BaCuInSn2 [Imm2] by DFT-PBEsol -> density of states within about 0.2 eV of the Fermi level 0.296 states/eV per atom, shear modulus (Hill average) 28.01 GPa, Young's modulus (Hill average) 71.74 GPa, Drude plasma energy (mean over directions) 4.021 eV, resistivity times mean free path, ρλ (mean over directions) 23.20 10⁻¹⁶ Ω m², Poisson's ratio (Hill average) 0.281
In4GaSb5 [R3m] by DFT-PBEsol -> density of states within about 0.2 eV of the Fermi level 0.049 states/eV per atom
alpha-tellurium dioxide, +2.4% uniaxial strain along [100] by DFT-r2SCAN -> volume 15.1 Å³ per atom [expt.: unstrained TeO2 (P41212): volume = 14.66 Å³/atom (diffraction)]
MgY4Se7 [Cm] by DD-RSH-CAM -> computed band gap 1.65 eV